Crystal	Symmetry	Case	lab value	Functional	Remark	Result
hexagonal Sn2CGe	P-6m2	-	-	DFT (LDA)	doubtful: the k-mesh, or the interpolation on it, may be too coarse	average v_F 5.146 10⁵ m/s
Co3Pd	Imm2	-3% uniaxial strain along [100], other dimensions held	-	DFT-PBEsol	-	magnetization M 1.35 μB/atom
NiO	Fm-3m	-	-	DFT-PBE	not the ground state; doubtful	magnetization M 0.81 μB/atom
cubic NaCaBr3	Pm-3m	-	-	HSE06@PBE	-	calculated direct gap E_g,dir 4.469 eV
CdTe (cadmium(II) telluride)	-	(110) plane strained biaxially by +1%	unstrained CdTe (cubic, F-43m): band gap = 1.45 eV	TPSS	-	calculated direct gap E_g,dir 0.726 eV
orthorhombic Ti2TaVSi4	Pmm2	(001) plane strained biaxially by +1%	-	DFT-PBE	-	density of states N(E) averaged over approximately E_F ± 0.2 eV 0.509 states/eV per atom
tetragonal LaAlO3 (lanthanum aluminum oxide)	I4/mcm	(001) plane strained biaxially by +1%	-	PET-MAD-S 1.6+D3(BJ) (machine-learned potential)	-	strain energy 2.508 meV/atom; mean in-plane stress (negative in compression) 3.684 GPa
CrFeNiCu	P4mm	-	-	DFT-r2SCAN	doubtful: it includes the strain energy of another functional's geometry	heat of formation 0.21 eV/atom
Y3TaO7	C2221	-	-	optB88-vdW	-	electron effective mass m* 1.15 m_e
cubic ScTaV4	F-43m	-	-	PET-OMat-S (machine-learned potential)	-	average volume per atom 15.8 Å3/atom
rhombohedral CoNiAl2	R3m	-	-	EAM (force field)	doubtful: it relaxed to a cell whose proportions differ from the given one's by over 8%	bulk modulus B_0 78 GPa
tetragonal Ba2SrTi3O9	P4/mmm	-	-	rigid-ion Morse (force field)	-	average volume per atom 12.6 Å3/atom
tetragonal ScAlN2	P4/mmm	-	-	DFT-PBEsol	-	calculated E_gap 0.65 eV
Al3InAs4	P-43m	+0.5% uniaxial strain along [110]	-	MACE-MPA-0+D3(BJ) (machine-learned potential)	-	strain energy 0.156 meV/atom; uniaxial normal stress (compression negative) 0.417 GPa
CdZnSSe	Pmc21	+2.4% uniaxial strain along [010]	-	DFT-PBEsol	-	lowest optical phonon frequency at Γ (imaginary shown as negative) 35.79 cm⁻¹
hexagonal Na2MgSn	P63/mmc	-	-	PET-OMat-S (machine-learned potential)	-	lowest optical phonon frequency at Γ (imaginary shown as negative) 47.22 cm⁻¹
monoclinic PbCd5S2Se4	Cm	+0.75% [010] uniaxial strain	-	DFT-r2SCAN	-	calculated E_gap 1.09 eV
rhombohedral AgGaSn2O6	R3	-	-	revPBE+D3(BJ)	doubtful	density of states N(E) averaged over approximately E_F ± 0.2 eV 0.051 states/eV per atom
ScInN2	P4/mmm	+2.25% shear strain between [100] and [001]	-	MACE-MPA-0 (machine-learned potential)	without LO-TO splitting	maximum zone-center phonon frequency (no LO-TO splitting) 466 cm⁻¹
NiSe	Fm-3m	-	-	DFT-PBEsol	-	density of states N(E) averaged over approximately E_F ± 0.2 eV 0.726 states/eV per atom; average v_F 7.063 10⁵ m/s
orthorhombic BaSrTi2O6 (BST 50/50)	Amm2	+1% strain along [100], no Poisson relaxation	-	PET-MAD-S 1.6 (machine-learned potential)	-	strain energy 1.122 meV/atom; uniaxial normal stress (compression negative) 2.837 GPa
trigonal ScGa3Al2As6	P3m1	-	-	DFT-PBEsol	-	calculated E_gap 0.82 eV
InNbO4	Pban	-	InNbO4 (P2/c): volume = 11.96 Å³/atom (diffraction)	MACE-MPA-0+D3(BJ) (machine-learned potential)	-	average volume per atom 11.6 Å3/atom
Pb2SeTe	P3m1	-	-	DFT-PBE	-	average volume per atom 40.9 Å3/atom